At the PET-OMat-S (machine-learned potential) level, orthorhombic Hf$_{2}$WTaO$_{8}$ (Cmmm) shows a volume of 12.7 Å3/atom.

According to MACE-MPA-0+D3(BJ) (machine-learned potential), CdZnSc4O8 (F-43m) has a volume of 12.5 Å3/atom.

According to DFT-PBE, TiO$_{2}$(B) (at 6 GPa) has a volume of 11.8 Å3/atom. As measured, TiO2 (P42/mnm) at ambient pressure has a volume of 10.39 Å³/atom (diffraction).

According to GFN1-xTB (tight binding), trigonal WZrS$_{3}$Se (P3m1) (biaxial ε$_{∥}$ = -2.4%, (0001) plane) (remark: doubtful: it relaxed to a cell whose proportions differ from the given one's by over 8%) has a volume of 18.7 Å3/atom.